rhombohedral In₅P₂As₃ [R3m, #160] | DFT (PBE) | mean atomic volume: 28.3 Å³ per atom
monoclinic TaNb₂VC₂ [Cm, #8] | PET-OMAD-S (machine-learned potential) | mean atomic volume: 13.0 Å³ per atom
hexagonal Li₂SeO [P6₃mc, #186] | MACE-MPA-0 (machine-learned potential) | mean atomic volume: 14.3 Å³ per atom
orthorhombic GeTiO₄ [Pmn2₁, #31] | PET-OMat-S+D3(BJ) (machine-learned potential) | mean atomic volume: 10.1 Å³ per atom
rhombohedral Hf₂Zr₃CN₄ [R-3m, #166] | SevenNet-l3i5 (machine-learned potential) | mean atomic volume: 12.2 Å³ per atom
MnFePt2 [I-4m2] | DFT (PBE) | mean atomic volume: 14.4 Å³ per atom
rutile titania [P4₂/mnm, #136], -2.4% [001] uniaxial strain | PBE+U | mean atomic volume: 10.9 Å³ per atom [expt.: unstrained TiO2 (P42/mnm): volume = 10.41 Å³/atom (diffraction)]
hexagonal Co₄GeSi [P-6m2, #187], at 2.5 GPa | PET-MAD-S 1.6 (machine-learned potential) | mean atomic volume: 10.6 Å³ per atom
rock-salt TiN [Fm-3m] | DFT (PBEsol) | mean atomic volume: 9.4 Å³ per atom [expt.: volume = 9.49 Å³/atom (diffraction)]
orthorhombic SnSi₁₁ [C222, #21], at 6 GPa | DFT (PBEsol) | mean atomic volume: 15.2 Å³ per atom
Mg2Zn2S2SeTe [P1], -1% biaxial strain in the (001) plane | DFT (PBE) | mean atomic volume: 24.5 Å³ per atom
monoclinic HfWSe₄ [Pc, #7] | DFT (PBE) | mean atomic volume: 22.5 Å³ per atom
HfZr2TaS8 [P2/m] | PBE+D3(BJ) | mean atomic volume: 20.7 Å³ per atom
cubic GeSn₇ [P-43m, #215], -1.6% [110] uniaxial strain | PET-OMat-S (machine-learned potential) | mean atomic volume: 34.8 Å³ per atom
MoFeGa [I4mm] | DFT (PBEsol) (remark: doubtful) | mean atomic volume: 13.0 Å³ per atom
orthorhombic Mn₂ZnS₃ [Immm, #71], +3% [001] uniaxial strain | DFT (PBEsol) (remark: not the ground state) | mean atomic volume: 15.8 Å³ per atom